GW (G₀W₀@r2SCAN) predicts that Ba$_3$ZrTi$_2$O$_9$ [No. 38] (biaxially strained by -1% in the (001) plane) has a theoretical electronic band gap of 3.7 eV.
PET-MAD-S 1.6+D3(BJ) (machine-learned potential) gives ordered Ba$_{0.5}$Sr$_{0.5}$TlI$_3$ [No. 146] an isotropic shear modulus μ (Hill approximation) of 2.65 GPa, a Hill-averaged Young's modulus of 7.51 GPa, a C$_{11}$ of 19.11 GPa, a C$_{12}$ of 15.08 GPa, a C$_{13}$ of 13.21 GPa and a C$_{33}$ of 15.70 GPa.
r2SCAN meta-GGA gives fcc Al (5 GPa) a V/N of 15 Å^3/atom. Experiment gives Al (Fm-3m) at ambient pressure a volume of 16.41 Å³/atom (diffraction).
PET-MAD-S 1.6 (machine-learned potential) predicts that TiO$_2$ [No. 92] has a V/N of 24 Å^3/atom. As measured, TiO2 (P42/mnm) has a volume of 10.39 Å³/atom (300 K, diffraction).
DFT (PBEsol) predicts that AgGa$_3$AsPSe$_2$ [No. 3] (Pmm2-ordered) has a V/N of 23 Å^3/atom.
r2SCAN meta-GGA predicts that Ru$_3$Ni$_2$Al$_5$ [No. 10] (biaxially strained by -0.75% in the (001) plane) has an a-axis lattice constant of 6.424 Å, a lattice constant b of 3.000 Å, a unit-cell parameter c of 6.529 Å, a ρ of 7.332 g/cc, a nearest-neighbor distance averaged over all atoms of 2.502 Å and a shortest Ni–neighbor distance in the first coordination shell of 2.508 Å.
DFT (PBEsol) gives Ni$_5$Cu [No. 187] (biaxially strained by +1.5% in the (0001) plane) a V/N of 11 Å^3/atom.
r2SCAN meta-GGA predicts that Ga2GeO5 [Cmcm] has a photon energy at which the absorption coefficient reaches 10 μm⁻¹ of 4.837 eV, a R at 589 nm of 9.911 %, a real part of the complex refractive index at 589 nm of 1.919, an Im(ñ) at 589 nm of 0.000, a real part of the complex refractive index at 193 nm of 2.192 and an Im(ñ) at 193 nm of 0.383.
DFT-LDA gives ZrRh$_2$Ga [No. 225] (remark: doubtful: it includes the strain energy of another functional's geometry) a ΔH$_f$ of -0.9 eV per atom.
r2SCAN meta-GGA gives L10 PtMn (biaxially strained by +3% in the (100) plane) a V/N of 15 Å^3/atom. In the lab, unstrained PtMn (P4/mmm) shows a volume of 14.66 Å³/atom (diffraction).
r2SCAN meta-GGA gives ordered Ga$_{1.75}$Al$_{0.25}$NP [No. 156] (+1.12% [0001]/[11$\bar{2}$0] shear strain) a nearest-neighbor distance averaged over all atoms of 2.084 Å.
HSE06+BSE predicts that alpha-MoO3 [Pnma] has a binding energy E$_{bind}$ of the lowest momentum-direct exciton of 1.108 eV, a spectral position of the lowest-energy bright exciton of 2.981 eV and a n(589 nm) with excitonic effects of 2.491. In the lab, it shows a refractive index of 2.3.